First-principles data

r2SCAN0 gives CaO a static permittivity of 13. Experimentally, CaO (Fm-3m) has a static permittivity of 11.8 (283 K, dielectric measurement at 2 MHz).
an optimally tuned hybrid with spin-orbit coupling predicts that CsCuZrSe3 (space group Cmcm, no. 63) has a computed band gap of 1.3 eV.
Boltzmann equation in r2SCAN, with Ba's mass set to 40 predicts that BaGe2O5 (space group Cmce, no. 64) (temperature: 300, mass of: Ba, mass: 40.0) has a mean lattice thermal conductivity at 300 K by the Boltzmann equation in r2SCAN, with one element's mass changed of 5.73 W/(m K), a lattice thermal conductivity in its best direction at 300 K by the Boltzmann equation in r2SCAN, with one element's mass changed of 7.65 W/(m K), a lattice thermal conductivity in its worst direction at 300 K by the Boltzmann equation in r2SCAN, with one element's mass changed of 2.73 W/(m K), a ratio of the best direction's lattice thermal conductivity to the worst's at 300 K by the Boltzmann equation in r2SCAN, with one element's mass changed of 2.80, a mean lattice thermal conductivity with one isotope of each element at 300 K by the Boltzmann equation in r2SCAN, with one element's mass changed of 5.78 W/(m K) and a mean width of the phonons, as a share of their frequency, at 300 K by the Boltzmann equation in r2SCAN, with one element's mass changed of 1.55 %.
Boltzmann equation in r2SCAN, with Ca's mass set to 24.3 gives CaRuO4 (space group P2/c, no. 13) (temperature: 300, grain: 50, mass of: Ca, mass: 24.3) a mean width of the phonons, as a share of their frequency, at 300 K by the Boltzmann equation in r2SCAN, with one element's mass changed of 2.41 %, a share of the lattice thermal conductivity that is tunnelling between modes at 300 K by the Boltzmann equation in r2SCAN, with one element's mass changed of 8.69 %, a share of the heat-carrying phonons' scattering that is by four-phonon collisions at 300 K by the Boltzmann equation in r2SCAN, with one element's mass changed of 5.1 % and a free path beyond which half of the heat is carried at 300 K by the Boltzmann equation in r2SCAN, with one element's mass changed of 13.0 nm.
phonons alone in r2SCAN, at 300 K predicts that Na2MgIn (space group F-43m) has a mean free path of electrons at 300 K in r2SCAN, with any correction for spin-orbit coupling of 11.0 nm and a phonon-limited resistivity at 300 K of 15.05 μΩ cm.
r2SCAN gives KAg3Cd2 (space group Cmcm, no. 63) an energy of formation of -0.1 eV/atom.
r2SCAN, for the best-conducting or the mean polarisation gives CoCu3Al6 (space group P3m1, no. 156) (remark: above a zero of ε1 at 1.38 eV that is too damped to count) an energy of the lowest plasmon for the best-conducting or the mean polarisation of 16.66 eV.
r2SCAN, of the electrons alone, at long wavelengths predicts that CdAlAsSe (space group R3m, no. 160) has a birefringence of 0.072 and a refractive index of 2.730.